{"compound": "ordered ReS₁.₅Se₀.₅", "space_group": "R3m", "method": "rVV10", "average volume per atom [Å3/atom]": 19.1}
{"compound": "C₁₀H₆Al₂F₄N₄", "space_group": "C2/m", "method": "rVV10", "average volume per atom [Å3/atom]": 11.7}
{"compound": "Pd6 Sb1 Te2", "space_group": "I4mm", "method": "HISS", "average volume per atom [Å3/atom]": 18.9}
{"compound": "C₂₂H₁₄N₂", "space_group": "P2₁/c", "system": "P = 4 GPa", "method": "HSE06+D3", "average volume per atom [Å3/atom]": 7.9, "experiment": "C22H14N2 (P21/c) at ambient pressure: volume 9.59 Å³/atom (293 K, diffraction)"}
{"compound": "Ru-Co-Rh compound Ru₃Co₂Rh₃", "space_group": "Pmm2", "system": "P = 7.5 GPa", "method": "PET-OMat-S (machine-learned potential)", "average volume per atom [Å3/atom]": 12.8}
{"compound": "Cu2 K1 Na1 P2 Rb2", "space_group": "Pm", "method": "r²SCAN", "average volume per atom [Å3/atom]": 26.7}
{"compound": "V-Cr-Re compound V₈CrRe", "space_group": "C2/m", "method": "r²SCAN", "average volume per atom [Å3/atom]": 13.1}
{"compound": "InTe-I", "system": "uniaxially strained by +2.4% along [001]", "method": "BEEF-vdW", "average volume per atom [Å3/atom]": 35.7, "experiment": "unstrained InTe (Fm-3m): volume 29.22 Å³/atom (diffraction)"}
{"compound": "MgPb2ZnS4", "space_group": "I-4", "system": "at 2 GPa", "method": "PET-OMAD-S (machine-learned potential)", "average volume per atom [Å3/atom]": 22.2}
{"compound": "BaLaAlO4", "space_group": "I4mm", "method": "SCAN+rVV10", "average volume per atom [Å3/atom]": 13.4}
{"compound": "Ge1 Si5 W3", "space_group": "I4mm", "method": "r²SCAN", "average volume per atom [Å3/atom]": 13.7}
{"compound": "Ca-In compound Ca₂In", "space_group": "Cmcm", "system": "P = 1.5 GPa", "method": "PET-OMat-S (machine-learned potential)", "average volume per atom [Å3/atom]": 30.6, "experiment": "Ca2In (Pnma) at ambient pressure: volume 32.53 Å³/atom (diffraction)"}
{"compound": "SnPb5S3Te3", "space_group": "Cm", "method": "PET-OMat-S (machine-learned potential)", "average volume per atom [Å3/atom]": 31.6}
{"compound": "WPd7", "space_group": "I4/mmm", "method": "EAM (force field)", "average volume per atom [Å3/atom]": 15.2}
{"compound": "MgHgZn3Te5", "space_group": "Imm2", "method": "HSE06", "average volume per atom [Å3/atom]": 31.1}
{"compound": "Ag1 Al1 Cu1 In1 Se4", "space_group": "I4̄", "method": "HSE03", "average volume per atom [Å3/atom]": 24.9}